{"formula": "aluminum arsenate", "sg": "P3₂21", "xc": "DFT-PBEsol", "electron effective mass [m0]": 0.50}
{"formula": "PZT 50/50", "sg": "I4mm", "xc": "DFT-HSE06", "calculated lowest direct bandgap [eV]": 3.833}
{"formula": "Li2HOI", "sg": "Pnma", "xc": "LAK", "volume per atom [Å³/atom]": 19, "experiment": "volume = 19.12 Å³/atom (diffraction)"}
{"formula": "YScInN3", "sg": "I4mm", "case": "-1% biaxial strain in the (100) plane", "xc": "rev-vdW-DF2", "calculated bandgap energy [eV]": 0.6}
{"formula": "V3Pb", "sg": "P63/mmc", "xc": "DFT-r2SCAN", "calculated bandgap energy [eV]": 0.0, "experiment": "V3Pb (A15, Pm-3n): band gap = 0 eV (a metal, no gap)"}
{"formula": "Mn₃NiLi₂O₈", "sg": "R-3m", "case": "-1% biaxial strain in the (0001) plane", "xc": "LDA+U", "remark": "not the ground state", "maximum local spin moment [μB]": 3.053, "experiment": "unstrained LiNi0.5Mn1.5O4 (cation-ordered cubic spinel, P4332): ordered moment = 2.8 μB (for Mn, 5 K, neutron powder diffraction)"}
{"formula": "yttrium oxybromide", "case": "sheet", "xc": "rev-vdW-DF2", "E_vac − E_VBM [eV]": 7.4}
{"formula": "NiMn₂Fe", "sg": "P4/mmm", "case": "on the lattice of FePt2Ni", "xc": "MACE-MPA-0 (machine-learned potential)", "elastic stiffness coefficient c44 [GPa]": 69.54, "isotropic Poisson ratio (VRH)": 0.227, "longitudinal acoustic velocity (polycrystalline average) [km/s]": 3.963, "speed of sound (shear waves, polycrystal) [km/s]": 2.356, "Debye temperature (elastic) [K]": 323.9}
{"formula": "Mg2AuAg", "sg": "Fm-3m", "case": "+3% biaxial strain in the (111) plane", "xc": "DFT-PBE", "electronic density of states near the Fermi level (within about 0.2 eV) [states/eV per atom]": 0.288, "average vF [10⁵ m/s]": 12.26, "average in-plane stress (tensile positive) [GPa]": 4.032}
{"formula": "Ba3ZnV2O9", "sg": "P-3m1", "xc": "PBE+U", "maximum local spin moment [μB]": 0.000}
{"formula": "CuIrMn₂", "sg": "Pmmm", "xc": "PET-OMat-S (machine-learned potential)", "volume per atom [Å³/atom]": 13}
{"formula": "Ni₂Sr₂O₅", "sg": "Pbam", "xc": "PBE+U", "maximum local spin moment [μB]": 1.470}